Crystal; Space group; System; Functional; Remark; Result; experiment
MgLiBi; F4̄3m; (110) slab, thickness t = 4.6 Å; r2SCAN meta-GGA; doubtful: the cells may differ in a second way, such as a distortion that only some of them made, so their differences needn't come from the stated change; electron affinity 2.9 eV; -
pyrite-type SnO₂; Pa3̄; -; PET-OMAD-S (machine-learned potential); -; "shear modulus (Hill average) 101.2 GPa; Young's modulus (Hill average) 260.4 GPa; elastic constant C11 324.8 GPa; elastic constant C12 141.9 GPa; elastic constant C44 108.3 GPa; Poisson's ratio (Hill average) 0.286"; SnO2 (P42/mnm): shear modulus 101.7 GPa, Young's modulus 263 GPa (298 K), Poisson's ratio 0.291 (polycrystal, 293 K)
TiSn₄S₁₀; C2/m; ultrathin sheet, 2 ML; PBE+D3(BJ); -; "mean distance to the nearest neighbour 2.527 Å; height between the outermost atoms 8.827 Å; mean spacing of the layers 5.767 Å"; -
GeSiO₄; P2₁/c; (010) slab, thickness t = 8.7 Å; PW91; doubtful: it includes the strain energy of another functional's geometry; surface energy 1.0 J/m²; -
NiBr₂; R3̄m; ultrathin sheet, 1L; HSE03; doubtful: the run may have ended in a false, metastable or unconverged electronic or spin state; calculated band gap 3.0 eV; NiBr2 (R-3m): band gap 3.4 eV (film, 1 layer, 6 K, constant-current STS)
Tl₃InS₄; I422; -; r2SCAN meta-GGA; doubtful: the cell and its end members may not have kept one structure; energy of mixing from TlS and InS in the I4/mcm structure 118.5 meV/atom; -
CrB₄; Pnnm; (010) slab, thickness t = 5.4 Å; r2SCAN meta-GGA; -; "mean distance to the nearest neighbour 1.738 Å; distance between the film's outermost nuclei 4.604 Å; shortest distance between two atoms 1.612 Å"; -
BaSrTi₂O₆; R3m; phosphorus-for-oxygen substitution (5-fold site), site fraction 1/18; DFT (PBEsol); -; calculated gap between filled and empty levels 0.000 eV; -
AgCrS₂; R3m; neutral silver vacancy, (0001)-oriented, in-plane biaxial strain of -2%, supercell size 28 atoms; PBE+U; doubtful: the moment doesn't fit the electron count, so bands are partly filled on this k-mesh; "net spin moment of the cell 20.15 μB; largest spin moment on one atom 3.189 μB"; -
GaAlP₂; P3m1; -; DFT (PBEsol); -; "lattice constant a 3.845 Å; lattice constant c 19.00 Å"; -
CsI; Fm-3m; (110) surface, 13.5 Å film; HSE06@PBE; -; electron affinity 1.4 eV; CsI (Pm-3m): electron affinity 0.1 eV
zinc blende MgSe; -; (110) slab, thickness t = 8.4 Å; DFT (PBEsol); -; electron affinity 3.5 eV; -